Calculated properties

Q: What does GGA-PBE give for Al11Mn2La16 in P-62m?
A: The magnetic moment is 0.22 μ_B/atom.

Q: What does GGA-PBE give for CuCo in P3m1 (under biaxial strain of +1.5% in the (0001) plane)?
A: The magnetic moment is 0.80 μ_B/atom.

In experiments on unstrained SiC (α, P63mc), the hole mass is 1 m_e (weighted average).
Q: What does LDA give for 24R-silicon carbide ([0001], [1-100] shear strain component = +3.6%)?
A: The directional harmonic mean hole mass ⟨1/mh*⟩⁻¹ is 0.605 m_0, the strain energy Es is 6.773 meV per atom and the shearing stress is 5.877 GPa.

Task: estimate the GGA-PBE result for WRu2Co in P4/mmm.
Answer: Debye characteristic temperature from elastic data 477.4 K

Q: What does rev-vdW-DF2 give for Sn4C3Ge in P3m1?
A: The density of states within about 0.2 eV of the Fermi energy is 0.244 states/eV per atom.

Task: estimate the PET-OMAD-S (machine-learned potential) result for Ga2CuAgSe4 in I-4 (at 1.5 GPa).
Answer: average volume per atom 22.3 Å3/atom

Task: estimate the PET-OMat-S (machine-learned potential) result for CoAg3 in Pmm2 (+1.5% uniaxial strain along [100]).
Answer: average volume per atom 16.3 Å3/atom

Experimentally, TiO2 (anatase, I41/amd) has a smallest direct gap of 3.98 eV (experiment quoted from earlier work).
Task: estimate the HSE03 result for titanium dioxide (TiO2) in I4/m.
Answer: calculated min. direct gap 3.549 eV

Q: What does GGA-PBE give for CdPbSSe in P3m1 (ε_[11-20] = -1%, uniaxial)?
A: The calculated min. direct gap is 0.797 eV.

Q: What does r²SCAN give for rock-salt yttrium arsenide (remark: without LO-TO splitting)?
A: The maximum zone-center phonon frequency (no LO-TO splitting) is 177 cm-1.

Q: What does r²SCAN give for Co4SrBa3O12 in Pm (FM ordering)?
A: The density of states within about 0.4 eV of the Fermi energy is 0.370 states/eV per atom, the degree of spin polarisation around EF is -93.59 % and the largest atomic spin magnetic moment is 0.829 μB.

As measured, Ta2C (P-3m1) has a formation enthalpy of -47.2 kcal/mol (298 K).
Task: estimate the PW91 result for α-tantalum hemicarbide in P-3m1.
Answer: heat of formation -0.64 eV/atom

Q: What does LDA give for In4PN3 in P-43m?
A: The average volume per atom is 17.2 Å3/atom.

Measurements on unstrained GaP (F-43m) find a volume of 20.24 Å³/atom (diffraction).
Q: What does GGA-PBEsol give for wurtzite GaP in P63mc (-1% biaxial strain in the (10-10) plane)?
A: The average volume per atom is 19.8 Å3/atom.

When GaInO3 (P63/mmc) is measured, the volume is 11.42 Å³/atom (diffraction).
Q: What does r²SCAN give for GaInO3 in R32?
A: The average volume per atom is 11.2 Å3/atom.

Task: estimate the GGA-PBEsol result for WMo in Imma (+1.2% uniaxial strain along [010]).
Answer: longest center-to-vertex distance in the W coordination polyhedron 2.743 angstrom and average transverse strain -0.345 %